crystal; symmetry; case; theory; remark; theoretical lowest direct band-gap energy E_dir [eV]; measured
ordered AlSe0.5S0.5; R3m; on the lattice of Ga2SeS; HSE06@PBE; -; 3.026; -
Na2PtO3; Fddd; -; HSE06@PBE; -; 3.153; -
H2CdGeO4; Pm; -3% biaxial strain in the (001) plane; HSE06@PBE; -; 3.300; -
ordered Mg0.5Zn0.5SnO3; R3; -; HSE06@PBE; -; 3.874; -
GaAsP2Se6; P21; -2% biaxial strain in the (100) plane; PBE0@PBE; -; 1.541; -
ordered Hg0.8Mg0.2Se0.2Te0.8; I-4; +0.75% uniaxial strain along [110]; r²SCANh; -; 0.489; -
CdPbSSe; Cm; -; HSE06@PBE; -; 2.144; -
Mg2HgS2Se; Cm; -; HSE06@PBE; -; 2.659; -
ordered In0.5Ga0.5N; P3m1; +2% biaxial strain in the (10-10) plane; GW (G₀W₀@PBE); -; 0.474; In0.5Ga0.5N (alloy, wurtzite, P63mc): band gap 1.75 eV (film, 295 K, optical absorption)
SnSi2O6; C222; -; AM05+U; -; 3.454; -
AgMgHBr2; P2/m; -; PBEsol0; -; 4.774; -
rhombohedral germanium telluride; -; -; DFT-PBEsol; -; 0.512; -
Zn2HfSnO6; R3; -1.2% biaxial strain in the (11-20) plane; DFT-PBEsol; -; 2.695; -
tin monoselenide; Cmcm; -; optB88-vdW; doubtful; 0.627; SnSe (orthorhombic (GeS-type, Pnma)): smallest direct gap 1.07 eV (single crystal, 20 K, photoreflectance)
TaVO5; I4mm; -; DFT-PBE; -; 0.176; -
anhydrite (calcium sulfate); -; -4.5% biaxial strain in the (010) plane; DFT-PBEsol; -; 6.791; -